Computed values

ZrCdAu$_6$Se$_6$ (#146), +1.5% biaxial (0001) strain at constant perpendicular cell length
functional: PBEsol
calculated E$_g$: 0.51 eV

MoSeTe (#160)
functional: HSE06@PBE
calculated E$_g$: 0.94 eV

ordered PbSe$_{0.5}$Te$_{0.5}$ (#156)
functional: PBEsol0
calculated E$_g$: 1.98 eV
experiment: PbSe0.5Te0.5 (alloy, Fm-3m): band gap = 0.3 eV (300 K, optical gap)

SnTiBa$_2$O$_6$ (#123)
functional: PBE0
calculated E$_g$: 3.99 eV